Crystal & Symmetry & System & Theory & Largest on-site spin moment [Bohr magnetons] & experiment \\
\hline
SrMnSi$_3$O$_9$ & P$\bar{6}$c2, No. 188 & - & PBE+U & 3.050 & - \\
NiBr$_2$ & P$\bar{3}$m1, No. 164 & at 3 GPa & HSE06 hybrid DFT & 1.629 & NiBr2 (CdCl2 type, R-3m) at ambient pressure: ordered moment 2 μB (for Ni) \\
Ni$_2$SiO$_4$ & Fd$\bar{3}$m, No. 227 & - & DFT (PBEsol) & 1.552 & Ni2SiO4 (Pnma): ordered moment 2.03 μB (for Ni, 2 K, neutron powder diffraction) \\
Nd$_2$FeO$_4$ & I4/mmm, No. 139 & - & HSEsol & 3.268 & - \\